{"formula": "tetragonal Cd2InFe3", "sg": "P4/mmm, no. 123", "xc": "SevenNet-l3i5 (machine-learned potential)", "volume per atom [Å3/atom]": 16.0}
{"formula": "Sr3NbFe2Se9", "sg": "P-3m1", "xc": "optB86b-vdW", "average DOS within approximately ±0.4 eV of the Fermi level [states/eV per atom]": 0.722, "near-E_F spin polarization [%]": -35.06, "largest local spin magnetic moment μ_spin [μ_B]": 2.545}
{"formula": "orthorhombic Mo2Zr3HfSi4", "sg": "Amm2, no. 38", "xc": "vdW-DF-cx", "average DOS within approximately ±0.2 eV of the Fermi level [states/eV per atom]": 0.360}
{"formula": "Bi2Se2Te", "sg": "R3m", "case": "+2% biaxial strain in the (0001) plane", "measured": "unstrained Bi2Se2Te (R-3m): volume = 29.43 Å³/atom (diffraction)", "xc": "CHGNet 0.3.0+D3(BJ) (machine-learned potential)", "remark": "doubtful: it relaxed to a cell whose proportions differ from the given one's by over 8%", "volume per atom [Å3/atom]": 29.5}
{"formula": "tetragonal BiCo3", "sg": "I4/mmm, no. 139", "xc": "DFT (PBEsol)", "volume per atom [Å3/atom]": 13.1}
{"formula": "orthorhombic Ga6AsP5", "sg": "C222, no. 21", "case": "uniaxial strain ε = -0.8% along [010]", "xc": "PET-OMat-S (machine-learned potential)", "strain energy [meV/atom]": 0.389, "σ_uniaxial (tensile > 0) [GPa]": -0.703}
{"formula": "RuCoPt2Al6", "sg": "P3m1", "xc": "hybrid DFT (HSE06)", "volume per atom [Å3/atom]": 15.0}
{"formula": "trigonal Nb3TiC2Sn2", "sg": "P3m1, no. 156", "xc": "DFT-LDA", "volume per atom [Å3/atom]": 15.1}